Computed values

At the DFT (PBEsol) level, the (11-20) surface of Al2CS (space group R3m) (5.2 Å film) shows a mean nearest-neighbour distance of 1.999 Å, a film thickness (nucleus to nucleus) of 3.813 Å and a minimum interatomic distance of 1.854 Å.
At the PBE+D3(BJ) level, the point defect Ag_Mg in β-magnesium chloride (space group P-3m1) (1 out of 9) shows a computed largest E_g near the Fermi energy of 4.292 eV and a computed E_LUMO − E_HOMO of 0.000 eV. In experiments on undoped MgCl2 (R-3m), the band gap is 7.5 eV (estimated from Cl K X-ray emission and absorption spectra).
At the DFT (PBEsol) level, CoNi2Pd2(110) surface (space group I4mm) (d_slab = 7.4 Å) shows a γ_surf of 2.2 J m⁻².
According to DFT (PBE), the point defect Cd_Bi in Laves phase Bi2Cs (space group Fd-3m) (1 out of 16) (remark: doubtful) has a density of electronic states g(E) within roughly 0.4 eV on either side of the Fermi level of 0.394 states/eV per atom.
At the PBEsol+D3(BJ) level, ordered Sn0.5Si0.5O2(010) surface (space group Cmmm) (d_slab = 9.8 Å) (remark: doubtful: it includes the strain energy of another functional's geometry) shows a γ_surf of 1.7 J m⁻².
At the SevenNet-0 (machine-learned potential) level, ordered Mg0.75Zn0.25SiO3 (space group C2) shows a Voigt–Reuss–Hill shear modulus of 31.74 GPa, a VRH-averaged elastic modulus E of 85.79 GPa, a Γ-point frequency of the computational cell's topmost phonon branch of 1072 cm^-1, a mixing enthalpy with respect to Ibam ZnSiO3 and Ibam MgSiO3 of -1.211 meV atom⁻¹, a Hill-averaged Poisson ratio of 0.351 and a polycrystalline P-wave velocity of 7.364 km/s.
At the DFT (PBEsol) level, Cl4MgNa2 (space group Pbam) shows a mass density of 2.300 g cm⁻³, a mean nearest-neighbour distance of 2.572 Å, a lattice parameter a of 6.872 Å, a cell parameter along the b axis of 11.77 Å, a unit-cell parameter c of 3.786 Å and a mean Mg–neighbor distance (6 nearest neighbors) of 2.517 Å.
At the rVV10 level, Ge2InSbTe5 (space group P3m1) shows a density of electronic states g(E) within roughly 0.4 eV on either side of the Fermi level of 0.350 states/eV per atom.
At the PW91 level, the (100) surface of Cu2NiSn (space group Pmmn) (6.4 Å film) shows a WF of 4.5 eV.
According to DFT (PBE), IrO4Ti(100) surface (space group Cmmm) (d_slab = 12.7 Å) has a density of electronic states g(E) within roughly 0.2 eV on either side of the Fermi level of 0.442 states/eV per atom.
According to TASK, the point defect V_C⁰ (site 3 of 3) in C6Si5Sn (space group P31m) (36 atoms per supercell) (remark: doubtful) has a net spin magnetization integrated over the cell of 0.221 μ_B and a max. atomic spin moment m_s of 0.019 μ_B.
According to DFT (PBEsol), Co2NiSi6 (space group Immm) has a density of electronic states g(E) within roughly 0.4 eV on either side of the Fermi level of 0.246 states/eV per atom.
According to SevenNet-0 (machine-learned potential), MnP-type vanadium monosulfide has a volume of 13 A^3/atom. In experiments on VS (Pnma), the volume is 14.11 Å³/atom (diffraction).
According to DFT (PBEsol), the point defect Si_Mo⁰ in C4MoSi3 (space group P3m1) (32 atoms per supercell) (remark: doubtful: the average over energy may be far from the value at the Fermi level itself, and can even change the other way) has a density of electronic states g(E) within roughly 0.4 eV on either side of the Fermi level of 0.221 states/eV per atom.
According to DFT (PBEsol), the (110) surface of Mg2PdZn (space group P4/mmm) (4.5 Å film) has a density of electronic states g(E) within roughly 0.2 eV on either side of the Fermi level of 0.482 states/eV per atom.
At the CHGNet 0.3.0 (machine-learned potential) level, ordered Al0.75In0.25P (space group P-43m) shows a bulk modulus of 68 GPa.
At the MACE-MPA-0 (machine-learned potential) level, SnGeSb2TeSe4 (space group Cm) shows a Γ-point frequency of the computational cell's topmost phonon branch of 177.3 cm^-1.
According to DFT (PBEsol), a neutral La-on-Ru antisite in LaRu2As2 (space group I4/mmm) (25-atom cell, from the pure elements) has an E_form of 2.1 eV.
According to rev-vdW-DF2, α-germanium selenide has a lattice parameter a of 11.03 Å, a cell parameter along the b axis of 3.888 Å, a unit-cell parameter c of 4.405 Å, a mass density of 5.333 g cm⁻³, a mean nearest-neighbour distance of 2.588 Å and an average interlayer distance d of 5.512 Å. In the lab, it shows a = 10.818, b = 3.833, c = 4.388 Å (powder XRD, on the paper's own axes) and a density of 5.52 g/cm³ (orthorhombic).
At the DFT-LDA level, B substituting for C in CsCNS (space group Pnma) (12.5% B) shows a computed largest E_g near the Fermi energy of 3.803 eV and a computed E_LUMO − E_HOMO of 0.089 eV.
At the DFT (PBE) level, Ga3N4Y (space group Pm) shows a lattice parameter a of 5.359 Å, a cell parameter along the b axis of 3.366 Å, a unit-cell parameter c of 5.900 Å, a mass density of 5.526 g cm⁻³, a mean nearest-neighbour distance of 1.987 Å and a mean Y–neighbor distance (4 nearest neighbors) of 2.213 Å.
At the PET-OMat-S+D3(BJ) (machine-learned potential) level, a sheet of SnO (space group Pmn21) (4 layers) shows a cleaving energy of 0.4 J m⁻².
At the r2SCAN meta-GGA level, the point defect H_i⁰ in Al9Nb2Ta (space group Immm) (vs. pure elements, 36 atoms/cell) shows an E_form of 0.7 eV.
According to DFT (PBE), Co2PtSi6(001) surface (space group Immm) (d_slab = 11.4 Å) has a density of electronic states g(E) within roughly 0.2 eV on either side of the Fermi level of 0.475 states/eV per atom.
According to DFT (PBEsol), L11 CoPt (space group R-3m) has a magnetization M of 1.0 μ_B/atom. When CoPt (L1_0, P4/mmm) is measured, the saturation moment per atom is 0.95 μB (sample only partially ordered, neutron diffraction).
According to SevenNet-l3i5 (machine-learned potential), the point defect V_Si⁰ (next to 5 Pd and 4 Pt) in PdPtSi (space group Amm2) (vs. pure elements, 36 atoms/cell) has an E_form of 1.9 eV.
According to HSE06@PBE, 2H-silicon carbide(10-10) surface (21.4 Å film with H-terminated surfaces) has an electron affinity of 2.1 eV.
At the DFT-LDA level, a free-standing 2D crystal of rhombohedral antimony selenide (2-layer) shows a computed electronic band gap of 0.3 eV. Measurements on bulk Sb2Se3 (orthorhombic, Pnma) find a band gap of 1.2 eV.
At the DFT (PBE) level, the (11-20) surface of NiAs-type NiBi (space group P63/mmc) (4.1 Å film) shows a γ_surf of 0.7 J m⁻².
At the r2SCAN meta-GGA level, Al3As2P (space group I-4m2) shows a lattice parameter a of 3.967 Å and a unit-cell parameter c of 16.81 Å.
According to DFT (PBEsol), MoRh(11-20) surface (space group P-6m2) (d_slab = 8.2 Å) has a mean nearest-neighbour distance of 2.603 Å, a film thickness (nucleus to nucleus) of 6.708 Å and a minimum interatomic distance of 2.556 Å.
At the DFT (PBE) level, ordered NbAs0.5P0.5(010) surface (space group Imm2) (d_slab = 6.8 Å) shows a WF of 4.6 eV.